Calculated properties

zinc tin trioxide (ZnSnO3) [R32], bismuth substituting for tin (Bi_Sn), on 1 of 8 sublattice sites / PBEsol (remark: doubtful) / total magnetization of the cell 0.925 μ_B
indium(II) selenide (InSe) [Pnnm], (010) facet, film thickness 5.5 Å / PBE / workfunction 4.55 eV; vs observed: InSe (R3m): work function 4.5 eV ((001) face, XPS secondary-electron cutoff)